Simulation summary

r2SCAN+U gives triclinic V7O12 (P-1, triclinic) a largest atomic magnetic moment of 1.50 μ_B, a spontaneous magnetization of 0.65 T and a ferromagnetic stabilization energy relative to the lowest competing magnetic order of 7.2 meV per magnetic atom.
r2SCAN+rVV10 gives monoclinic Rb2CuCl4 (P21/c, monoclinic) a largest atomic magnetic moment of 0.58 μ_B, a spontaneous magnetization of 0.06 T and a ferromagnetic stabilization energy relative to the lowest competing magnetic order of 0.0 meV per magnetic atom.
DFT-PBE predicts that tetragonal Co3H2 (I4/mmm, tetragonal) has a largest atomic magnetic moment of 1.89 μ_B, a spontaneous magnetization of 0.00 T, a magnitude of the spin polarisation P at the Fermi energy of 0.0 % and a ferromagnetic stabilization energy relative to the lowest competing magnetic order of -2 meV per magnetic atom.
DFT-r2SCAN predicts that cubic FeIr3 (Pm-3m, cubic) has a largest atomic magnetic moment of 3.21 μ_B, a spontaneous magnetization of 0.00 T, a magnitude of the spin polarisation P at the Fermi energy of 0.0 % and a ferromagnetic stabilization energy relative to the lowest competing magnetic order of -53 meV per magnetic atom.
r2SCAN+rVV10 gives tetragonal LiMn4P3 (I-4m2, tetragonal) a largest atomic magnetic moment of 3.71 μ_B, a spontaneous magnetization of 0.00 T and a ferromagnetic stabilization energy relative to the lowest competing magnetic order of -253 meV per magnetic atom.
DFT-r2SCAN predicts that orthorhombic GdAu (Pmma, orthorhombic) has a largest atomic magnetic moment of 7.18 μ_B, a spontaneous magnetization of 0.00 T, a magnitude of the spin polarisation P at the Fermi energy of 0.0 % and a ferromagnetic stabilization energy relative to the lowest competing magnetic order of -32 meV per magnetic atom.
DFT-r2SCAN gives monoclinic LiV2H4 (C2/m, monoclinic) a largest atomic magnetic moment of 1.39 μ_B, a spontaneous magnetization of 0.00 T, a magnitude of the spin polarisation P at the Fermi energy of 0.0 % and a ferromagnetic stabilization energy relative to the lowest competing magnetic order of -226 meV per magnetic atom.
r2SCAN+rVV10 predicts that ureyite (NaCrSi2O6) (remark: the magnetic order is undecided) has a largest atomic magnetic moment of 2.39 μ_B, a spontaneous magnetization of 0.34 T and a ferromagnetic stabilization energy relative to the lowest competing magnetic order of 0.0 meV per magnetic atom. In experiments on it, the ordered moment is 2.3 μB (for Cr).
r2SCAN+U predicts that monoclinic AgCrO2(SO4) (P21/m, monoclinic) has a largest atomic magnetic moment of 0.74 μ_B, a spontaneous magnetization of 0.00 T and a ferromagnetic stabilization energy relative to the lowest competing magnetic order of -94 meV per magnetic atom.
r2SCAN+U gives Sr2CuUO6 (P2/m) a largest atomic magnetic moment of 0.46 μ_B and a spontaneous magnetization of 0.00 T.
DFT-r2SCAN gives orthorhombic Sr4CuO5 (Cmcm, orthorhombic) a largest atomic magnetic moment of 0.51 μ_B and a spontaneous magnetization of 0.00 T.
r2SCANh predicts that trigonal MnF2 (P-31m, trigonal) has a largest atomic magnetic moment of 4.29 μ_B, a spontaneous magnetization of 0.51 T and a ferromagnetic stabilization energy relative to the lowest competing magnetic order of -26 meV per magnetic atom. In the lab, MnF2 (rutile, P42/mnm) shows an ordered moment of 4.98 μB (for Mn, extrapolated to 0 K).
r2SCAN+U+rVV10 predicts that rhombohedral K3Fe2Cl9 (R3m, rhombohedral) has a largest atomic magnetic moment of 3.99 μ_B, a spontaneous magnetization of 0.00 T and a ferromagnetic stabilization energy relative to the lowest competing magnetic order of -9 meV per magnetic atom.
r2SCAN+rVV10 predicts that monoclinic Na3Mn3BiP2 (C2/m, monoclinic) has a largest atomic magnetic moment of 3.89 μ_B, a spontaneous magnetization of 0.00 T and a ferromagnetic stabilization energy relative to the lowest competing magnetic order of -454.9 meV per magnetic atom.
DFT-r2SCAN predicts that orthorhombic Pt2RhO6 (Pnnm, orthorhombic) (remark: the magnetic order is undecided) has a largest atomic magnetic moment of 0.37 μ_B, a spontaneous magnetization of 0.12 T, a magnitude of the spin polarisation P at the Fermi energy of 98 % and a ferromagnetic stabilization energy relative to the lowest competing magnetic order of 3 meV per magnetic atom.
DFT-r2SCAN gives hexagonal LaFeNi4 (P6222, hexagonal) a largest atomic magnetic moment of 2.96 μ_B, a spontaneous magnetization of 0.57 T, a magnitude of the spin polarisation P at the Fermi energy of 54 % and a ferromagnetic stabilization energy relative to the lowest competing magnetic order of 22.7 meV per magnetic atom. Experimentally, LaFeNi4 (alloy, P6/mmm) has an ordered moment of 2.11 μB (for Fe, 20 K, neutron powder diffraction).
DFT-PBE predicts that monoclinic K2Mn2S3 (P21/m, monoclinic) has a largest atomic magnetic moment of 3.46 μ_B, a spontaneous magnetization of 0.00 T and a ferromagnetic stabilization energy relative to the lowest competing magnetic order of -542 meV per magnetic atom.
DFT-r2SCAN predicts that orthorhombic CsFeO2 (Pnma, orthorhombic) has a largest atomic magnetic moment of 3.47 μ_B, a spontaneous magnetization of 0.00 T and a ferromagnetic stabilization energy relative to the lowest competing magnetic order of -507 meV per magnetic atom. When CsFeO2 (Pbca) is measured, the ordered moment is 3.9 μB (for Fe, neutron powder diffraction).
DFT-r2SCAN gives tetragonal Sr2FeO3Cl (P4/nmm, tetragonal) a largest atomic magnetic moment of 3.62 μ_B, a spontaneous magnetization of 0.00 T and a ferromagnetic stabilization energy relative to the lowest competing magnetic order of -250 meV per magnetic atom. In the lab, it shows an ordered moment of 3.929 μB (for Fe, 4 K, neutron powder diffraction).
r2SCAN+U predicts that tetragonal Li2NiTiO4 (I-4m2, tetragonal) has a largest atomic magnetic moment of 1.65 μ_B, a spontaneous magnetization of 0.00 T and a ferromagnetic stabilization energy relative to the lowest competing magnetic order of -68 meV per magnetic atom.
r2SCAN+rVV10 predicts that FeTiF6 (R-3) has a largest atomic magnetic moment of 3.54 μ_B, a spontaneous magnetization of 0.47 T and a ferromagnetic stabilization energy relative to the lowest competing magnetic order of 1 meV per magnetic atom.
DFT-r2SCAN gives monoclinic MgMnP2O7 (C2, monoclinic) a largest atomic magnetic moment of 4.21 μ_B, a spontaneous magnetization of 0.00 T and a ferromagnetic stabilization energy relative to the lowest competing magnetic order of -2 meV per magnetic atom.
DFT-r2SCAN gives orthorhombic NaMn2AsS (Amm2, orthorhombic) a largest atomic magnetic moment of 3.88 μ_B, a spontaneous magnetization of 0.00 T and a ferromagnetic stabilization energy relative to the lowest competing magnetic order of -509 meV per magnetic atom.
DFT-HSE06 gives AgSO4 (Ibam) a largest atomic magnetic moment of 0.51 μ_B, a spontaneous magnetization of 0.00 T and a ferromagnetic stabilization energy relative to the lowest competing magnetic order of -58 meV per magnetic atom.